Simulation summary

Within DD-PBE0, LuY$_2$N$_3$ (No. 44) is found to have a theoretical band gap of 3.14 eV. Within MACE-MPA-0 (machine-learned potential), Ag$_2$Ni$_3$As (No. 166) is found to have a lowest optical phonon at the zone centre (negative if imaginary) of 79.24 cm⁻¹. Y$_2$CoPtB (No. 123) was studied in MACE-MPA-0 (machine-learned potential) (remark: without LO-TO splitting), where its top optical phonon equals 697 cm-1. CaMnRhP$_2$ (No. 119) (+0.5% [100] uniaxial strain) was studied in PBEsol+DMFT, where its theoretical band gap equals 0.00 eV. Within MGGAC, ScTlGeBr6 (P312) is found to have a theoretical smallest direct gap of 3.065 eV. Within r2SCAN+D3(BJ)-ATM, Ca$_2$MgN$_2$ (No. 12) is found to have a volume of 17.1 Å³/atom. Within PET-OMat-S (machine-learned potential), SnSi$_4$C (No. 8) is found to have a volume of 19.0 Å³/atom. Within PBEsol+DMFT, RuPtCuAl (No. 47) is found to have a largest lasting moment of a d shell in the paramagnet of 0.253 μB, a largest instantaneous moment of a d shell of 1.469 μB and a mass enhancement of the quasiparticles of 1.229. Within MGGAC, ordered Mg$_{0.5}$Zn$_{0.5}$O (No. 141) (under biaxial strain of -2.25% in the (001) plane, other dimensions fixed) is found to have a theoretical band gap of 2.97 eV. As measured, Mg0.5Zn0.5O (alloy, P63mc) has a band gap of 4.5 eV (film). Within DFT-r2SCAN, MoSi2-type Ti$_2$Pd (No. 139) ((110) plane strained biaxially by -0.75%) is found to have a strain normal to the (110) plane of 0.703 %. Within DFT-r2SCAN, AgCu$_2$SbS$_4$ (No. 121) is found to have an energy of formation of -0.28 eV/atom. ZnBe4SSe4 (I-4m2) was studied in DFT-HSE06, where its theoretical smallest direct gap equals 3.383 eV. Within DFT-HSE06, Sc$_6$TaO$_{12}$ (No. 148) is found to have an energy of formation of -3.42 eV/atom. Within DFT-HSE06, ordered Si$_{0.5}$Sn$_{0.5}$ (No. 187) ((0001) plane strained biaxially by -0.8%) is found to have a lattice constant a of 4.193 Å, a lattice constant c of 6.996 Å, a density of 4.577 g/cm³, a mean distance to the nearest neighbour of 2.474 Å, a shortest distance from Si to its first shell of neighbours of 2.365 Å and a longest distance from Si to its first shell of neighbours of 2.583 Å. β-WO$_3$ (No. 60) (pressure: 3 GPa) was studied in DFT-PBEsol (remark: without LO-TO splitting), where its top optical phonon equals 1064 cm-1. Within PET-OMat-S (machine-learned potential), Al$_2$B$_4$As$_3$PSb$_2$ (No. 8) is found to have a shear modulus (Hill average) of 62.48 GPa, a Young's modulus (Hill average) of 152.2 GPa, a highest zone-centre vibration of the computed cell of 664.0 cm⁻¹, an energy of mixing from AlB2P2Sb and AlB2As2Sb in the P3m1 structure of -23.93 meV/atom, a Poisson's ratio (Hill average) of 0.218 and a Vickers hardness (empirical estimate) of 9.435 GPa. Within DFT-r2SCAN, Ca$_4$In (No. 87) is found to have a volume of 37.1 Å³/atom. TiMoCN (Pmm2) was studied in MACE-MPA-0 (machine-learned potential), where its bulk modulus equals 327 GPa. Within DFT (LDA), Y2NiGa (P4/mmm) is found to have a density of states within about 0.2 eV of the Fermi level of 0.559 states/eV per atom. Within DFT-r2SCAN, ordered AlP$_{0.6}$As$_{0.4}$ (No. 119) is found to have a density of 2.931 g/cm³, a mean distance to the nearest neighbour of 2.394 Å, a lattice constant a of 3.927 Å, a lattice constant c of 27.76 Å and a mean distance from the Al site to its 4 nearest neighbours of 2.405 Å. SiSbH (No. 160) was studied in PBEsol on HSE06 bands + spin-orbit coupling, where its electron mobility at 300 K (mean over directions) equals 347.9 cm²/(V s), its electron mobility at 300 K (in the basal plane) equals 385.2 cm²/(V s) and its electron mobility at 300 K (along c) equals 273.5 cm²/(V s). Sr$_3$YO (No. 221) was studied in SevenNet-l3i5 (machine-learned potential), where its lowest optical phonon at the zone centre (negative if imaginary) equals 23.21 cm⁻¹. GaAl$_5$P$_5$As (No. 8) ((001) plane strained biaxially by +1%) was studied in DFT-PBEsol, where its static permittivity equals 11.2. Within DFT-HSE06, NaLi$_2$Zr$_3$Rh$_3$Sn$_3$ (No. 44) is found to have a mean distance from Na to its 8 nearest neighbours of 2.835 Å.